Within PET-OMAD-S (machine-learned potential), SnZn4Te5 (R-3m) is found to have a K_0 of 57 GPa.
wurtzite BeO (P63mc) was studied in PET-MAD-S 1.6 (machine-learned potential), where its atomic volume equals 6.8 Å3/atom. Measurements on it find a volume of 6.90 Å³/atom (diffraction).
NiB4 (R-3m) (-0.8% isotropic strain within the (0001) plane) was studied in DFT (r2SCAN), where its near-Fermi-level density of states (DOS, window half-width ≈ 0.2 eV) equals 0.155 states/eV per atom, its E_strain equals 1.201 meV per atom and its mean in-plane stress σ_∥ (positive = tensile) equals -3.470 GPa.
Ti4CoCu8Al3 (P4/mmm) (pressure: 4 GPa) was studied in DFT (r2SCAN), where its net spin moment equals 0.32 Bohr magnetons per atom.
Within EAM (force field), CoPt2Ni5 (I4/mmm) (uniaxial strain ε = +1.5% along [001]) is found to have an E_strain of 0.549 meV per atom and a uniaxial tensile stress (negative in compression) of 1.042 GPa.
MgHgZn2Te4 (Fmm2) was studied in PBE0, where its theoretical electronic band gap equals 2.43 eV.
Hg2SiTe4 (Aem2) was studied in PET-MAD-S 1.6 (machine-learned potential), where its atomic volume equals 33.1 Å3/atom.
Within SevenNet-l3i5 (machine-learned potential), Pb2In2O5 (Immm) is found to have a formation energy from the elements of -0.96 eV atom⁻¹.
ZrGeO4 (zirconium germanate) (P4/nbm) (+1% isotropic strain within the (001) plane) was studied in hybrid DFT (HSE06), where its theoretical electronic band gap equals 5.32 eV.
Pb3F4Br2 (P-3m1) was studied in DFT (LDA), where its m_h* (harmonic average over directions) equals 1.473 m0, its Voigt–Reuss–Hill shear modulus equals 14.57 GPa, its VRH-averaged elastic modulus E equals 39.61 GPa, its elastic stiffness constant C11 equals 70.53 GPa and its elastic stiffness constant C12 equals 41.95 GPa.
Within PET-OMat-S (machine-learned potential), RbPbBr3 (rubidium lead bromide) (R-3c) is found to have a formation energy from the elements of -1.41 eV atom⁻¹.
CrIr (P4/mmm) was studied in DFT (LDA), where its theoretical electronic band gap equals 0.00 eV.
Within DFT-PBEsol, PuIn2 (Cmmm) (remark: not the ground state) is found to have a near-Fermi-level density of states (DOS, window half-width ≈ 0.4 eV) of 2.474 states/eV per atom and a maximum spin magnetic moment on a single atom of 5.194 μB.
Within BLYP, CuGaSi2O6 (R3) is found to have an atomic volume of 9.7 Å3/atom.
Ba3MgFe2O9 (P-3m1) was studied in DFT-PBEsol, where its net spin moment equals 0.00 Bohr magnetons per atom.
FeZn6Ga6 (C2/m) was studied in DFT (LDA) (remark: doubtful: it includes the strain energy of another functional's geometry), where its formation energy from the elements equals 0.01 eV atom⁻¹.
Mn3Sn (P63/mmc) was studied in PBEsol+DMFT, where its largest long-lived d-shell local moment in the paramagnetic state equals 2.056 μB and its largest instantaneous d-shell magnetic moment equals 2.703 μB.
Within DFT (LDA), Ga2Al6P6BiSb (Cm) (pressure: 1 GPa) (remark: doubtful: the average over energy may be far from the value at the Fermi level itself, and can even change the other way) is found to have a near-Fermi-level density of states (DOS, window half-width ≈ 0.4 eV) of 0.112 states/eV per atom.
Within hybrid DFT (HSE06), Ba2WO5 (Pnma) ([001]–[100] shear strain: +1.5%) is found to have a theoretical electronic band gap of 4.30 eV. In the lab, unstrained Ba2WO5 (Pnma) shows a band gap of 3.9 eV (powder, UV-vis diffuse reflectance).
Within optB88-vdW, Ti2WMoCo8 (P3m1) is found to have a net spin moment of 0.46 Bohr magnetons per atom.
BaCa3Ge4O12 (Pm) was studied in DFT-PBEsol (remark: doubtful), where its m_h* (harmonic average over directions) equals 2.071 m0.
Within LAK, Pt2NiAl3 (I-42d) is found to have an atomic volume of 16.8 Å3/atom.
Within r²SCAN+rVV10, CdSnSSe (Pmm2) (cell parameters taken from PbSnSSe) is found to have an avg. NN distance r_NN of 2.632 Å and a mean distance d_avg of the 5 nearest atoms from the Cd site of 2.901 Å.
Within DFT-PBEsol, MgCu2In2S5 (Cm) is found to have an atomic volume of 21.3 Å3/atom.